We ran DFT-PBEsol on CsBrF₂ (R-3m) (remark: without LO-TO splitting) and found that its ω_max(Γ) is 449 cm^-1.

We ran DFT-PBEsol on Cu₃Au₃Ti₂ZrHf₃ (Cmm2) (remark: doubtful: it relaxed to a cell whose proportions differ from the given one's by over 8%) and found that its density of states within about 0.4 eV of the Fermi energy is 0.548 states/eV per atom, its shear modulus (VRH average) is 64.88 GPa, its Hill-averaged Young's modulus is 169.8 GPa, its max. Γ phonon freq. (computed cell) is 253.6 cm^-1, its alloy formation enthalpy from the P4mm parent compounds HfTiAuCu and HfZrAuCu is 8.909 meV/atom and its Poisson's ratio νH in the Hill approximation is 0.308.

We ran DFT-r2SCAN on TaRb₂FrO₄ (I-42m) ((001) plane strained biaxially by +1%) and found that its V/N is 24 Å3/atom.

We ran DFT-r2SCAN on ordered Sn₀.₅Ge₀.₅ (R-3m) ((0001) plane strained biaxially by +2%) and found that its density of states within about 0.2 eV of the Fermi energy is 0.144 states/eV per atom, its strain energy is 6.722 meV/atom and its mean in-plane normal stress in the tension-positive convention is 1.909 GPa.

When ZrGeO4 (I41/a) is measured, the volume is 10.41 Å³/atom (diffraction). We ran AM05 on ZrGeO₄ (Cmmm) and found that its V/N is 11 Å3/atom.

When CuPdZr (I4mm) is calculated with PET-MAD-S 1.6 (machine-learned potential), the V/N is 16 Å3/atom.

When CuBC₄N₄ (P-43m) is calculated with DFT-r2SCAN, the lowest optical phonon frequency at Γ (imaginary shown as negative) is 82.64 cm^-1, the average ε∞ is 3.121, the direction-averaged n(0) is 1.767 and the ne − no is 0.000.

When SnCoAg₂S₄ (I-42m) ((100) plane strained biaxially by +0.8%) is calculated with DFT-HSE06, the magnetic moment is 0.0 μB/atom.

When ordered SnSe₀.₅S₀.₅ (C2/m) is calculated with DFT-PBEsol, the V/N is 25 Å3/atom.

We ran DFT-r2SCAN on LiGeP (R3m) and found that its orientationally averaged effective hole mass (harmonic average) is 0.458 m_e.

We ran DFT-r2SCAN on Co₂La₂O₃S₂ (I4/mmm) (remark: not the ground state) and found that its lowest optical phonon frequency at Γ (imaginary shown as negative) is 70.16 cm^-1.

We ran DFT-PBEsol on Mg3Mn3Se4Te2 (P3m1) (+2% biaxial strain in the (0001) plane) (remark: not the ground state) and found that its magnetic moment is 1.2 μB/atom.

When CaYCuAl (F-43m) is calculated with HSEsol, the lowest optical phonon frequency at Γ (imaginary shown as negative) is 69.56 cm^-1.

When AgMoFr₂Br₆ (Fm-3m) is calculated with DFT-r2SCAN, the magnetic moment is 0.3 μB/atom.

When Si3GeSn2 (P3m1) is calculated with DFT (LDA), the V/N is 24 Å3/atom.

When WTi₂ (I4/mmm) ((001) plane strained biaxially by +1.5%) is calculated with DFT-PBEsol (remark: without LO-TO splitting), the ω_max(Γ) is 282 cm^-1.

When PbIr₂Sc (Fm-3m) is calculated with DFT-PBEsol, the magnetic moment is 0.2 μB/atom.

When Mo₄Ta₂C₃N₃ (P3m1) is calculated with MACE-MPA-0 (machine-learned potential), the V/N is 10 Å3/atom.

We ran DFT-HSE06 on Ta5Mo (C2/m) and found that its lowest optical phonon frequency at Γ (imaginary shown as negative) is 104.4 cm^-1.

We ran DFT-r2SCAN on RhTi₂ (I4/mmm) (biaxially strained by -3.6% in the (001) plane, cell otherwise fixed) and found that its mean nearest-neighbour distance is 2.619 Å, its d_min(Rh–first shell) is 2.619 Å and its maximum first-shell Rh–neighbour separation r_max is 2.619 Å.

We ran rev-vdW-DF2 on As4Se3 (R-3m) (-0.75% uniaxial strain along [1-100]) and found that its strain energy is 0.251 meV/atom and its uniaxial tensile stress (negative in compression) is -0.518 GPa.

We ran HSE12s on WMnSrBaO₆ (F-43m) and found that its computed energy gap is 3.0 eV.

When NaH₂N (P-42₁m) (biaxially strained by -1.5% in the (001) plane, cell otherwise fixed) is calculated with PET-OMat-S+D3(BJ) (machine-learned potential), the strain energy is 1.054 meV/atom and the mean in-plane normal stress in the tension-positive convention is -1.230 GPa.

When Ga₆PAs₄Sb (Pmm2) is calculated with PET-OMAD-S (machine-learned potential), the Debye characteristic temperature from elastic data is 305.3 K.

When ordered Mg₀.₅Hg₀.₅Se₀.₇₅Te₀.₂₅ (P3m1) is calculated with DFT-r2SCAN (remark: without LO-TO splitting), the ω_max(Γ) is 308 cm^-1.

We ran PET-MAD-S 1.6 (machine-learned potential) on SnLiH (P2₁/m) and found that its formation enthalpy is -0.1 eV/atom.

When Li₂Au₂YCa (Cm) is calculated with DFT-PBEsol, the density of states within about 0.4 eV of the Fermi energy is 0.613 states/eV per atom, the max. Γ phonon freq. (computed cell) is 393.9 cm^-1 and the alloy formation enthalpy from the Imm2 parent compounds CaAuLi and YAuLi is -4.749 meV/atom.

When InAuZrCl6 (P3m1) is calculated with DFT-r2SCAN (remark: doubtful), the orientationally averaged effective hole mass (harmonic average) is 1.070 m_e.

When Mg4TaNbN6 (C2) is calculated with PET-OMAD-S (machine-learned potential), the shear modulus (VRH average) is 70.79 GPa, the Hill-averaged Young's modulus is 183.4 GPa, the max. Γ phonon freq. (computed cell) is 781.3 cm^-1, the alloy formation enthalpy from the C2/c parent compounds Mg₂TaN₃ and Mg₂NbN₃ is 0.337 meV/atom, the Poisson's ratio νH in the Hill approximation is 0.295 and the isotropic aggregate VP is 6.875 km/s.

We ran DFT-PBEsol on Mg₄CsPAs₂ (P4/mmm) (external pressure of 4.5 GPa) (remark: doubtful) and found that its average ε∞ is 8.123 and its direction-averaged n(0) is 2.850.

In experiments on HfO2 (P21/c), the highest zone-centre phonon is 773 cm⁻¹ (Raman scattering). We ran DFT-PBEsol on HfO2 (Pbca) (remark: without LO-TO splitting) and found that its ω_max(Γ) is 784 cm^-1.

We ran LAK on Ca₂LiPSe (P4/mmm) ((001) plane strained biaxially by -3%) and found that its computed energy gap is 2.0 eV.